First-principles data

Crystal & Symmetry & System & Method & Remark & Result & measured \\
\hline
F5 K3 Sr1 & P4/nmm & - & r²SCAN & - & volume per atom 18 Å³ per atom & - \\
Cm$_2$ZrO$_5$ & C2/c & - & HSE06 & - & mean altermagnetic spin-splitting energy calculated with the HSE06 hybrid functional 0.041 eV & - \\
Ca1 Fe2 O4 & P1 & - & r²SCAN & - & largest atomic magnetic moment 3.65 μB; μ_0M_s 0.00 T & Ca1 Fe2 O4 (Pnma): ordered moment = 4 μB (for Fe, 4.2 K) \\
Mg10Si3O14F4 & Pnnm & - & HSE06 & - & calculated bandgap 7.0 eV & - \\
lithiated spinel lithium cobaltate & - & - & r2SCAN+U & - & ΔH$_f$ -1.7 eV/atom & LiCoO2 (R-3m): formation enthalpy = -679.6 kJ/mol (powder, 300 K) \\
Ge1 H11 N30 Re1 Si17 & P1 & - & r²SCAN & - & magnetic moment 0.0 μB/atom & - \\
Mn1 O4 Ti1 V1 & Imma & - & r2SCAN+U & the magnetic order is undecided & magnetic moment 0.3 μB/atom & - \\
Ge1 Mn3(211) surface & Pm$\bar{3}$n & - & r²SCAN & - & surface energy per unit area 1.1 J m-2 & - \\
La2 Ni1 Sr1 Te5 & Cm & - & r²SCAN & - & volume per atom 33 Å³ per atom & - \\
Rh1 V1 & Pm$\bar{3}$m & - & r²SCAN & - & volume per atom 14 Å³ per atom & Rh1 V1 (P4/mmm): volume = 13.58 Å³/atom (diffraction) \\
Mn2 Mo1 O6 Zn1 & R3 & - & r2SCAN+U+rVV10 & - & incompressibility 94 GPa & - \\
N2 Ti1 Zn1 & I$\bar{4}$2d & - & r²SCAN & - & mass per unit volume 4.91 g/cm3; decomposition energy ΔE$_d$ (compound minus competing phases) 11 meV atom⁻¹; crystal binding energy relative to isolated atoms 4.99 eV/atom & - \\
Zr9CoPd8CuPb9 & I-4m2 & - & r²SCAN & - & incompressibility 118 GPa & - \\
Co4Pd & C2/c & (010) surface & r2SCAN+rVV10 & - & surface energy per unit area 2.4 J m-2 & - \\
H2 In1 O4 Rh1 & Pm & - & r2SCAN+rVV10 & - & modulus of rigidity (G) 78 GPa; Young's modulus (Y) 204 GPa & - \\
TaGa2Ge2 & Pnma & - & r²SCAN & - & magnetic moment 0.0 μB/atom & - \\
Mn2VGa & Fm-3m & - & PBEsol & - & ΔH$_f$ -0.2 eV/atom & - \\
K2Ag4CdF16 & P422 & (100) surface & r²SCAN & may be polar & surface energy per unit area 0.3 J m-2 & - \\
keutschite (AgCu$_2$AsS$_4$) & - & - & r²SCAN & - & modulus of rigidity (G) 25 GPa; Young's modulus (Y) 67 GPa & - \\
Fe1 N3 Sr3 & P2$_1$/c & - & r²SCAN & the magnetic order is undecided & magnetic moment 0.3 μB/atom & - \\
Al1 Mo3 N5 & Cmc2$_1$ & - & r²SCAN & - & ΔH$_f$ -0.8 eV/atom & - \\
Ca1 Co2 P2 & P$\bar{3}$m1 & - & r²SCAN & - & modulus of rigidity (G) 61 GPa; Young's modulus (Y) 156 GPa & - \\
Ag2 Cd1 Ge1 O4 & C2/m & - & r²SCAN & - & magnetic moment 0.0 μB/atom & - \\
MnScCrTe4 & Imma & - & HSE06 & - & calculated bandgap 0.2 eV & - \\
N1 Zr3(20$\bar{2}$1) surface & P6$_3$22 & - & r²SCAN & - & surface energy per unit area 2.1 J m-2 & - \\
Ga2 O6 Ru1 & C2/m & - & r²SCAN & - & ΔH$_f$ -1.3 eV/atom & - \\
Mn3Cu4Si & P-6m2 & (0001) surface & r²SCAN & - & surface energy per unit area 1.5 J m-2 & - \\
B2 Ba1 C4 & Ama2 & - & HSE06 & - & calculated bandgap 0.0 eV & - \\
Ge1 Ni2 O5 Zn1 & C2/c & - & r2SCAN+U & - & volume per atom 10 Å³ per atom & - \\
Ba3 Mo4 N8 & Cm & spin-unpolarized & r²SCAN & - & volume per atom 21 Å³ per atom & - \\
Co1 Cr1 F7 & I4/m & - & r2SCAN+U+rVV10 & - & largest atomic magnetic moment 3.10 μB; μ_0M_s 0.00 T; magnetic energy difference ΔE = E$_{other}$ − E$_{FM}$ (lowest-energy other order) -81 meV per magnetic atom & - \\
Fe2CoBe7Al2 & R-3m & - & r²SCAN & - & magnetic moment 0.3 μB/atom & - \\